DFT results

We ran DFT-LDA on C15 HfNi2 (Fd-3m) and found that its V/N is 12.9 Å3/atom. As measured, it has a volume of 13.72 Å³/atom (diffraction).
We ran r2SCAN meta-GGA on ordered MnPt5As0.5P0.5 (I4/mmm) (NM calculation) and found that its V/N is 15.1 Å3/atom.
When In4AsPSb2 (I-4) is calculated with SG4, the V/N is 30.3 Å3/atom.
When AGS (R-3m) is calculated with PET-OMat-S (machine-learned potential), the V/N is 18.2 Å3/atom. When AgGaS2 (I-42d) is measured, the volume is 21.30 Å³/atom (diffraction).
When C4HfSiZr2 (P3m1) is calculated with r2SCAN-L, the V/N is 14.8 Å3/atom.
We ran r2SCAN meta-GGA on BiPd5Zn (P4/mmm) (biaxially strained by +2% in the (001) plane) and found that its V/N is 17.3 Å3/atom.
When cubic CaTiO3 (Pm-3m) is calculated with DFT (PBEsol), the V/N is 11.4 Å3/atom. Experimentally, CaTiO3 (Pnma) has a volume of 11.18 Å³/atom (diffraction).
We ran DFT (PBEsol) on Ba3O7Sn2 (Cmmm) (biaxially strained by -0.8% in the (100) plane) and found that its V/N is 15.3 Å3/atom.
When CuZr2Sb3 (P-4m2) is calculated with r2SCAN+SOC, the V/N is 22.2 Å3/atom. In the lab, it shows a volume of 22.51 Å³/atom (diffraction).
We ran DFT (PBEsol) on Ag2MgSe3SiTe (P1) and found that its V/N is 25.8 Å3/atom.
We ran PET-MAD-S 1.6 (machine-learned potential) on GaPbPt10 (Pmmm) and found that its V/N is 15.9 Å3/atom.
When In4BiS3 (I4/mmm) (at 3 GPa) is calculated with r2SCAN meta-GGA, the V/N is 23.5 Å3/atom.
When Pb3S2Te (C2/m) (C2/m-type ordering) is calculated with r2SCAN meta-GGA, the V/N is 29.3 Å3/atom.
We ran HSE06+D3 on C4H9N (P2_1/c) and found that its V/N is 7.7 Å3/atom. Experiment gives it a volume of 8.10 Å³/atom (170 K, diffraction).
When In7GaTe3Se5 (P3m1) is calculated with rev-vdW-DF2, the V/N is 31.7 Å3/atom.
When AgAlSe3Zn (Cm) (Cm site ordering, fraction of unlike pairs = 71%) is calculated with HSE06 hybrid DFT, the V/N is 24.3 Å3/atom.
When 3R-molybdenum(IV) selenide (R3m) (uniaxially strained by -2% along [0001]) is calculated with r2SCAN+D3(BJ), the V/N is 20.1 Å3/atom.
When Na4Au2I5Cl (C2/m) is calculated with HSE06 hybrid DFT, the V/N is 31.3 Å3/atom.
We ran SCAN on BaTiIrGa (F-43m) and found that its V/N is 19.3 Å3/atom.
We ran DFT (PBEsol) on Cu9Ga2Zn (P4/mmm) and found that its V/N is 12.0 Å3/atom.
We ran PET-OMat-S+D3(BJ) (machine-learned potential) on COTe (R3m) and found that its V/N is 26.5 Å3/atom.
We ran EAM (force field) on Pt5NiCu4 (P4/mmm) and found that its V/N is 12.8 Å3/atom.
We ran rev-vdW-DF2 on Ge6HfSe8 (R-3) and found that its V/N is 25.9 Å3/atom.
When cesium orthoarsenate (Imm2) is calculated with r2SCAN meta-GGA, the V/N is 24.1 Å3/atom. When Cs3AsO4 (Pnma) is measured, the volume is 23.30 Å³/atom (diffraction).